Computed values

CoAuInSb in P2/m (Pm order with 67% unlike pairs) was studied in r2SCAN, where its volume per atom equals 19.7 Å3/atom.
AgCuZn4 in C2/m (-3% biaxial strain in the (100) plane) was studied in r2SCAN, where its volume per atom equals 13.8 Å3/atom.
Within PBEsol, PbZn₆S₇ in R3m, rhombohedral is found to have a direction-averaged hole mass mh (harmonic mean) of 0.532 mₑ.
Li3NbO4 in I-43m was studied in HSE06, where its volume per atom equals 9.2 Å3/atom. When Li3NbO4 (I-43m) is measured, the volume is 9.30 Å³/atom (295 K, diffraction).
Within PET-MAD-S 1.6 (machine-learned potential), Cu₅Pb in C2/m, monoclinic is found to have a bulk modulus K of 88 GPa.
FeCo₂Pt₄Ni in P2/m, monoclinic was studied in vdW-DF2, where its net magnetization equals 1.03 μ_B/atom.
Ti₃Br₂Cl₄ in P3m1, trigonal was studied in BEEF-vdW, where its formation energy per atom equals -1.46 eV/atom.
WAl₃ in I4/mmm, tetragonal was studied in mBEEF, where its calculated bandgap energy equals 0.00 eV.
HfSiO₄ (hafnium silicate) in Cmmm, orthorhombic was studied in LDA, where its calculated bandgap energy equals 1.75 eV. Experimentally, HfSiO4 (amorphous) has a band gap of 6.0 eV.
Within MVS, LiNbS₂ in P-6m2, hexagonal is found to have a direction-averaged hole mass mh (harmonic mean) of 0.635 mₑ.
Hf₄WN₄ in I4/m, tetragonal (+2.4% biaxial strain in the (100) plane) was studied in r2SCAN, where its unit-cell edge length c equals 4.618 Å, its D_calc equals 13.98 g cm⁻³, its average nearest-neighbor distance equals 2.189 Å, its minimum first-shell coordination distance d_min of W equals 2.212 Å, its first-shell W bond distance (max.) equals 2.288 Å and its out-of-plane strain normal to (100) equals -1.459 %.
Within PBEsol, Ta3Ru in P4/mmm (+1.5% biaxial strain in the (001) plane, other dimensions held) is found to have a DOS near EF (about ±0.2 eV) of 0.453 states/eV per atom, an average Fermi velocity of 5.359 10⁵ m/s, a strain energy per atom of 12.64 meV atom⁻¹ and an average in-plane stress (tensile positive) of 8.017 GPa.
Within BEEF-vdW, WSn₄C₅ in P3m1, trigonal is found to have a reflectivity R(λ = 589 nm) of 33.61 %, a refractive index at 589 nm of 3.429, an absorption index k at 589 nm of 1.022, a refractive index at 193 nm of 2.034 and an absorption index k at 193 nm of 2.336.
Hf₃Pt₂CoAl₃ in P-62m, hexagonal was studied in PBEsol, where its bulk modulus K equals 171 GPa.
C₁₆H₁₆N₂O₄ in P-1, triclinic was studied in r²SCAN+D3(BJ), where its volume per atom equals 9.0 Å3/atom. As measured, it has a volume of 9.40 Å³/atom (173 K, diffraction).
Mn₄GaC₂As in P-6m2, hexagonal (at 4.5 GPa) was studied in PBEsol, where its net magnetization equals 0.79 μ_B/atom.
Ni₄CrSe₈ in F-43m, cubic was studied in PBEsol (remark: not the ground state), where its net magnetization equals 0.16 μ_B/atom.
AgAlSiTe₂Se₂ in C2, monoclinic (C2 order with 33% unlike pairs) was studied in rSCAN (remark: doubtful: it includes the strain energy of another functional's geometry), where its total energy with respect to the C2 configuration with 100% unlike-atom pairs equals 26.02 meV atom⁻¹.
Within PBEsol, CsHgAlCl₆ in P312, trigonal is found to have a bulk modulus K of 18 GPa.
CoPtNi₂Al₄ in I4mm, tetragonal was studied in r2SCAN, where its volume per atom equals 12.3 Å3/atom.
Within EAM (force field), FeCo₂Ni₉ in P4/mmm, tetragonal (at 8 GPa) is found to have a volume per atom of 10.5 Å3/atom.
Within PET-OMat-S (machine-learned potential), SnGe4Se5 in Immm (+1% uniaxial strain along [001]) is found to have a volume per atom of 23.9 Å3/atom.
RbIF in I4/mmm, tetragonal was studied in TM, where its formation energy per atom equals -1.94 eV/atom.
Within vdW-DF2, IrPt in I41/amd is found to have a bulk modulus K of 213 GPa. When Ir0.5Pt0.5 (fcc solid solution, Fm-3m) is measured, the bulk modulus is 321 GPa (300 K, synchrotron XRD in diamond anvil cell).
Within rev-vdW-DF2, VMoSe₃Te in Cm, monoclinic is found to have a formation energy per atom of -0.55 eV/atom.
Within r2SCAN, Y2ScGaO6 in R-3 (on the lattice of Y2ScAlO6) is found to have a calculated bandgap energy of 5.30 eV.
Ti₅Ni₃Pd₃Al in Imm2, orthorhombic (at 12 GPa) was studied in MS-PBEl, where its DOS near EF (about ±0.4 eV) equals 0.985 states/eV per atom.
Within PBEsol, Mo3PtNi2 in Cmmm (on the lattice of Fe3PtNi2) is found to have an average nearest-neighbor distance of 2.502 Å and an avg. NN distance at the Mo site (12 neighbors) of 2.548 Å.
Within rSCAN, CdGeO₃ (cadmium metagermanate) in R-3c, rhombohedral (at 20 GPa) is found to have an electron effective mass of 0.24 mₑ.
Within TASK, GaAl₇P₂As₆ in Pm, monoclinic (-1% biaxial strain in the (100) plane) is found to have a calculated minimum vertical band gap of 2.383 eV.
Within PET-OMat-S (machine-learned potential), Mn₄AuAl₅ in P4/mmm, tetragonal is found to have a c44 of 73.69 GPa, a Hill-averaged Poisson ratio of 0.283, a polycrystalline longitudinal sound velocity of 5.926 km s⁻¹, a transverse sound velocity vt of the polycrystalline aggregate of 3.257 km s⁻¹ and a θD from elastic constants of 449.8 K.
Within HSE06, CaCr₂O₅ in P2₁/m, monoclinic (on the lattice of SrCr2O5) (remark: doubtful) is found to have a calculated bandgap energy of 2.26 eV.